DFT results

Task: estimate the anisotropic Eliashberg theory in r2SCAN result for OsLaGe3 (space group I4mm, No. 107).
Answer: r2SCAN superconducting critical temperature from the anisotropic Eliashberg equations 0.3 K

Task: estimate the anisotropic Eliashberg theory in r2SCAN result for NbHf6N8 (space group Fm-3m, No. 225).
Answer: r2SCAN superconducting critical temperature from the anisotropic Eliashberg equations 12.6 K

Q: What does anisotropic Eliashberg theory in r2SCAN give for NbTi3N4 (space group Pm-3m, No. 221)?
A: The r2SCAN superconducting critical temperature from the anisotropic Eliashberg equations is 23.6 K.

Task: estimate the anisotropic Eliashberg theory in r2SCAN result for Nb2ZrGe6 (space group C222, No. 21).
Answer: r2SCAN superconducting critical temperature from the anisotropic Eliashberg equations 0.0 K

Q: What does anisotropic Eliashberg theory in r2SCAN give for Ta5ZrC5 (space group C2/m, No. 12)?
A: The r2SCAN superconducting critical temperature from the anisotropic Eliashberg equations is 1.2 K.

Task: estimate the anisotropic Eliashberg theory in r2SCAN result for SnPt6Ti (space group I4/mmm, No. 139).
Answer: r2SCAN superconducting critical temperature from the anisotropic Eliashberg equations 0.0 K

Q: What does anisotropic Eliashberg theory in r2SCAN give for Ti4SiC3 MAX phase?
A: The r2SCAN superconducting critical temperature from the anisotropic Eliashberg equations is 2.7 K.

Task: estimate the anisotropic Eliashberg theory in r2SCAN result for ordered Hf0.5Zr0.5N (space group R-3m, No. 166).
Answer: r2SCAN superconducting critical temperature from the anisotropic Eliashberg equations 13.4 K

Task: estimate the anisotropic Eliashberg theory in r2SCAN result for SnRuNb (space group F-43m, No. 216).
Answer: r2SCAN superconducting critical temperature from the anisotropic Eliashberg equations 17.0 K

Task: estimate the anisotropic Eliashberg theory in r2SCAN result for tetragonal tin monophosphide.
Answer: r2SCAN superconducting critical temperature from the anisotropic Eliashberg equations 0.2 K
Experimentally, SnP (Fm-3m) has a superconducting temperature of 2.8 K.

Q: What does anisotropic Eliashberg theory in r2SCAN give for ThTl3 (space group Pm-3m)?
A: The r2SCAN superconducting critical temperature from the anisotropic Eliashberg equations is 0.3 K.
As measured, ThTl3 (Pm-3m) has a superconducting temperature of 0.87 K.

Q: What does anisotropic Eliashberg theory in r2SCAN give for AlNb9Ti3Sb3 (space group R3, No. 146)?
A: The r2SCAN superconducting critical temperature from the anisotropic Eliashberg equations is 17.1 K.